Simulation summary

Crystal, Space group, System, measured, Theory, Remark, Lattice thermal conductivity in the c direction at room temperature [W/mK]
3R-WS2, R3m, strained +4.5% in shear between [1-100] and [11-20], "unstrained WS2 (P63/mmc): thermal conductivity = 2.9 W/(m K) (along c, 295 K, frequency-domain thermoreflectance)", r2SCAN+D3(BJ), doubtful: two programs disagree under rev-vdW-DF2, 3.288
YScO2S, P4mm, -, -, DFT (r2SCAN), doubtful, 9.973